First-principles data

VS2 (P-3m1), sheet, 1L | PBE+D3(BJ) | average distance from each atom to its closest neighbor 2.338 Å | vertical distance between the top and bottom atoms 2.953 Å | a 3.140 Å
alpha-SnSe, sheet, 3 monolayers | LDA | ionization energy 4.56 eV [measured: SnSe (orthorhombic (GeS-type, Pnma)): ionisation energy 4.92 eV ((100) face, XPS secondary cut-off)]
ordered W0.8Mo0.2 (010) (Fmmm), 4.5 Å slab | PBEsol | surface energy per unit area 3.36 J/m^2
Hg2ZnSeTe2 (Imm2) | PET-MAD-S 1.6 (machine-learned potential) | volume per atom 31.0 Å3/atom
zinc-blende SnC (110), H-passivated thin film, t = 5.4 Å | MS2 | ionization energy 4.82 eV
PtNiSi2 (Pmc21), (010) surface, 5.8 Å film | PBEsol | workfunction 4.82 eV
ordered ZnS0.6Se0.4 (I-4m2), aluminum-on-zinc substitution (AlZn) (next to 4 S), substituted fraction x = 1/25 | r2SCAN+D3(BJ)-ATM (remark: doubtful: it includes the strain energy of another functional's geometry) | substitutional energy 1.20 eV
Bi3Sb3Se4Te5 (Cm), sheet, 2 monolayers | rVV10 | calculated bandgap energy 0.37 eV